DFT results

DFT (LDA) predicts that Cd2Y in Fd-3m has a calculated electronic band gap of 0.00 eV.
SCAN gives YCuTe2 in P-3m1 a calculated electronic band gap of 0.35 eV. Experiment gives it a band gap of 0.6 eV (low-temperature trigonal, ceramic).
DD-RSH-CAM gives ScGa4AlAs6 in P3m1 a calculated electronic band gap of 1.54 eV.
DFT-HSE06 gives Ta4CuAu2 in Cmmm (lattice parameters set to Ta4CuNi2 values) a calculated electronic band gap of 0.00 eV.
DFT-PBEsol gives RaMgPH in P3m1 a calculated electronic band gap of 1.82 eV.
DFT (LDA) predicts that BaSr3Ni4Si4 in I4mm ((100) plane strained biaxially by +0.75%) has a calculated electronic band gap of 0.00 eV.
DFT-r2SCAN predicts that Li2TiN2 in P-3m1 (uniaxial strain ∥ [1-100]: -1.2%) has a calculated electronic band gap of 1.11 eV.
r²SCAN0 predicts that MgZn5Te6 in P3m1 has a calculated electronic band gap of 3.25 eV.
mTASK gives K5H4F in R-3m ([0001]–[11-20] shear strain: +2.4%) a calculated electronic band gap of 8.89 eV.
DFT (LDA) predicts that GeSi4C5 in I-4 (lattice parameters set to SnSi4C5 values) has a calculated electronic band gap of 1.49 eV.
PBE0+SOC predicts that Fr6H2BrCl3 in Cm has a calculated electronic band gap of 4.27 eV.
evGW0@PBEsol gives SrPbSn2O6 in R3 a calculated electronic band gap of 4.03 eV.
evGW0@r²SCAN predicts that MgZn3S2Te2 in C2 (+1.6% uniaxial strain along [100], other dimensions held) has a calculated electronic band gap of 3.01 eV.
GW (G0W0@r²SCAN) gives GaAl5PAs5 in P3m1 (+1.2% biaxial strain in the (0001) plane) a calculated electronic band gap of 2.19 eV.
DFT-r2SCAN gives HfZrCr4 in F-43m a calculated electronic band gap of 0.00 eV.
HSE06+D3(BJ) gives HfSn2S4Se2 in P-3m1 a calculated electronic band gap of 1.49 eV.
DFT-r2SCAN predicts that InP has a calculated electronic band gap of 1.03 eV. Experiment gives InP (F-43m) a band gap of 1.35 eV (sphalerite, at Γ).
DFT-HSE06 gives D0a NbNi3 ((010) plane strained biaxially by +0.8%) a calculated electronic band gap of 0.00 eV.
GAM gives AlB2-type BaGa2 a calculated electronic band gap of 0.00 eV.
r²SCAN+rVV10+SOC predicts that BaCa3Sn8 in R32 has a calculated electronic band gap of 0.00 eV.
DFT-HSE06 predicts that TaNbNi2 in P4/mmm has a calculated electronic band gap of 0.00 eV.
DFT-HSE06 gives Ga3AlPAs3 in R3m a calculated electronic band gap of 1.84 eV.
DD-PBE0+SOC gives Mg2LaTaO6 in P2_1/c a calculated electronic band gap of 6.28 eV.
DFT-r2SCAN gives Ba2SrCaS4 in Cmmm a calculated electronic band gap of 2.64 eV.